DFT results

When Ba2NiWO6 (Fm-3m) is measured, the volume is 13.11 Å³/atom (diffraction).
Task: estimate the r2SCAN+U result for double perovskite Ba₂NiWO₆.
Answer: atomic volume 13.2 Å³ per atom

Task: estimate the DFT-r2SCAN result for MgPd₂Al [Fm3̄m, #225].
Answer: atomic volume 14.8 Å³ per atom

Task: estimate the DFT-r2SCAN result for PtAg₁₄Au [Amm2, #38].
Answer: atomic volume 17.1 Å³ per atom

Q: What does DFT-r2SCAN give for Na5RhO5 [C2/m]?
A: The atomic volume is 12.6 Å³ per atom.

Task: estimate the DFT-r2SCAN result for Hf₅IrZn₄ [P4/mmm, #123].
Answer: atomic volume 17.6 Å³ per atom

Task: estimate the r2SCAN+rVV10 result for C₁₂H₁₀O₂S₂ [P2₁/c, #14].
Answer: atomic volume 10.3 Å³ per atom

Task: estimate the DFT-r2SCAN result for YCuGeSe3 [Cmcm].
Answer: atomic volume 23.5 Å³ per atom

Task: estimate the DFT-r2SCAN result for K₂PbCdO₄ [P2/m, #10].
Answer: atomic volume 15.4 Å³ per atom

Task: estimate the DFT-r2SCAN result for MgZr(BO₃)₂ [R3̄, #148].
Answer: atomic volume 9.9 Å³ per atom

Task: estimate the DFT-r2SCAN result for NaBaTiNbO₆ [F4̄3m, #216].
Answer: atomic volume 12.5 Å³ per atom

Q: What does DFT-r2SCAN give for CdRuO₄ [P2/c, #13]?
A: The atomic volume is 12.3 Å³ per atom.

Task: estimate the DFT-r2SCAN result for ZrMnPd₆ [P4/mmm, #123].
Answer: atomic volume 15.5 Å³ per atom

Task: estimate the r2SCAN+rVV10 result for C₂₀H₁₅N₃O₂ [P1̄, #2].
Answer: atomic volume 9.7 Å³ per atom

Q: What does DFT-r2SCAN give for Rh₅Ir₂Pt₅ [C2/m, #12]?
A: The atomic volume is 14.4 Å³ per atom.

Q: What does r2SCAN+rVV10 give for C₉H₁₉AlN₂ [Pmmn, #59]?
A: The atomic volume is 8.4 Å³ per atom.

Task: estimate the DFT-r2SCAN result for Ba2Au6SiBi [R-3m].
Answer: atomic volume 25.5 Å³ per atom

Experimentally, NaV3(PO4)3 (Imma) has a volume of 11.77 Å³/atom (diffraction).
Task: estimate the r2SCAN+U result for NaV₃(PO₄)₃ [Ima2, #46].
Answer: atomic volume 11.8 Å³ per atom

Task: estimate the DFT-r2SCAN result for TaMoC [P3m1, #156].
Answer: atomic volume 13.1 Å³ per atom

Q: What does DFT-r2SCAN give for TlCuSbS3 [Cmcm]?
A: The atomic volume is 22.5 Å³ per atom.

Task: estimate the DFT-r2SCAN result for BaCa(BO₃)F [Cm, #8].
Answer: atomic volume 14.7 Å³ per atom

Task: estimate the DFT-r2SCAN result for GdCoSi₂ [Cmcm, #63].
Answer: atomic volume 16.3 Å³ per atom

Task: estimate the r2SCAN+rVV10 result for Cs₂Na₂CeS₄ [C2/m, #12].
Answer: atomic volume 28.8 Å³ per atom

Q: What does r2SCAN+U+rVV10 give for CsCoAsCl₆ [C2, #5]?
A: The atomic volume is 30.6 Å³ per atom.

Task: estimate the DFT-r2SCAN result for Au2InSb [Amm2].
Answer: atomic volume 21.9 Å³ per atom

Q: What does DFT-r2SCAN give for CoNi₂Pt [Cm, #8]?
A: The atomic volume is 12.0 Å³ per atom.

Task: estimate the DFT-r2SCAN result for Sr₂Ir₄Sn₃Ge [P4̄m2, #115].
Answer: atomic volume 21.5 Å³ per atom

Q: What does r2SCAN+rVV10 give for La₆Sb₂TeSe₃ [C2/m, #12]?
A: The atomic volume is 31.2 Å³ per atom.

Task: estimate the DFT-r2SCAN result for YPdPt4Al2 [I4/mmm].
Answer: atomic volume 15.8 Å³ per atom

Q: What does DFT-r2SCAN give for CsReF₈ [P4/nmm, #129]?
A: The atomic volume is 15.8 Å³ per atom.

Task: estimate the DFT-r2SCAN result for Nb6CoGa [Pm-3].
Answer: atomic volume 16.7 Å³ per atom

Q: What does DFT-r2SCAN give for VNi₆Zn₃ [P2₁/m, #11]?
A: The atomic volume is 11.3 Å³ per atom.

Task: estimate the DFT-r2SCAN result for Y₂HfIr₄Si₃ [P4̄m2, #115].
Answer: atomic volume 17.6 Å³ per atom